Simulation summary

## Ru-Co-Cu-Al compound RuCoCuAl<sub>3</sub> in Amm2, (010) facet, d<sub>slab</sub> = 6.2 Å
PET-OMat-S (machine-learned potential) results
surface energy: 1.69 J/m2

## GeSiCSn in R3m, Sb substitutional on Sn (Sb<sub>Sn</sub>), 1 out of 7
GGA-PBEsol results
length of lattice vector a: 3.746 Å
lattice parameter c: 18.29 Å
mean dopant–neighbour distance over the 3 closest atoms: 2.279 Å
relative change in mean atomic volume: 0.732 %

## MgZnO2 in P4/mmm, (110) surface, 6.4 Å film
PBE+D3 results
IP: 4.52 eV

## Ga<sub>2</sub>AlN<sub>3</sub> (gallium aluminum nitride) in Pm
r2SCAN+rVV10 results
calculated band-gap energy: 2.83 eV
experimental value: Ga2AlN3 (alloy, P63mc): band gap = 4.09 eV (film, photoluminescence peak)

## WMoTe<sub>3</sub>S, two-dimensional crystal
rSCAN results
remark: doubtful: it includes the strain energy of another functional's geometry
formation enthalpy: -0.37 eV per atom

## TaInSe2 in P-6m2, (11-20) surface, 5.1 Å film
GGA-PBEsol results
surface energy: 0.97 J/m2

## Mg<sub>4</sub>SnGeO<sub>4</sub>Se<sub>4</sub> in Cm
PBE0@PBE results
calculated band-gap energy: 2.10 eV

## CoPd3N in P4/mmm
GGA-PBE results
remark: doubtful: the cell and its end members may not have kept one structure
E<sub>mix</sub> (ref. Co<sub>4</sub>N and Pd<sub>4</sub>N, both Pm-3m): -14.31 meV/atom

## Ba3SrSn4O8 in P1
SevenNet-l3i5+D3(BJ) (machine-learned potential) results
cell volume per atom: 19.2 Å³/atom

## In<sub>3</sub>AlP<sub>4</sub> (indium aluminum phosphide) in Cm
HSE06@PBE results
calculated band-gap energy: 1.80 eV
experimental value: In3AlP4 (alloy, P63mc): band gap = 2.05 eV (nanostructure, 300 K, cathodoluminescence)

## fct PtFe, neutral H interstitial defect (H<sub>i</sub>), supercell of 32 atoms
GGA-PBEsol results
remark: not the ground state; doubtful
max. atomic spin moment m<sub>s</sub>: 2.806 μB

## B2 AuZn, neutral Zn-on-Au antisite (Zn<sub>Au</sub>), supercell of 32 atoms
r²SCAN results
mean outward relaxation of the nearest neighbours around the defect: 0.028 Å
maximum host-atom displacement: 0.087 Å

## (100)-oriented Ge<sub>2</sub>Si surface in Imma, slab thickness 4.0 Å, H-passivated
GGA-PBEsol results
calculated band-gap energy: 2.04 eV

## fcc Al, neutral N interstitial defect (N<sub>i</sub>), supercell of 36 atoms
r²SCAN results
N(E) within ~0.4 eV of E<sub>F</sub>: 0.376 states/eV per atom

## (110)-oriented ZrGeTe<sub>4</sub> surface in Cmc2<sub>1</sub>, d<sub>slab</sub> = 3.8 Å
LDA results
calculated minimum direct band gap: 1.117 eV

## (110)-oriented GeSe<sub>2</sub> surface in I-42d, d<sub>slab</sub> = 6.4 Å
PET-OMAD-S (machine-learned potential) results
surface energy: 0.48 J/m2

## Pd-Ni compound PdNi in Pmmn, (001) facet, d<sub>slab</sub> = 10.8 Å
EAM (force field) results
surface energy: 1.76 J/m2

## (11-20)-oriented Pb<sub>2</sub>SSe surface in R-3m, d<sub>slab</sub> = 6.5 Å
MS2 results
work function: 4.35 eV

## CdZn6O7 in C2/m
vdW-DF-cx results
calculated widest gap in the density of states around E<sub>F</sub>: 0.513 eV
calculated HOMO-LUMO gap: 0.513 eV

## CaMgCl<sub>4</sub> (calcium magnesium chloride) in C2/m
PBE+D3(BJ) results
cell volume per atom: 24.9 Å³/atom

## NaHS in P21/m, (100) surface, 11.3 Å film
r2SCAN+D4 results
calculated band-gap energy: 3.66 eV

## In<sub>2</sub>Sb<sub>2</sub>SeTe<sub>5</sub> in P1
PBE+D3(BJ) results
length of lattice vector a: 4.269 Å
lattice parameter b: 7.374 Å
lattice parameter c: 9.847 Å
density: 6.555 g/cm³
mean distance to the closest neighbouring atom: 2.900 Å
average bond length from Se to its 3 closest atoms: 2.826 Å

## FeB-type TiSi, neutral Si-site vacancy (V<sub>Si</sub>), 32-atom simulation cell, Si-rich chemical potentials
GGA-PBE results
formation energy: 2.75 eV

## SiC in Cm
LDA results
remark: doubtful
N(E) within ~0.4 eV of E<sub>F</sub>: 0.125 states/eV per atom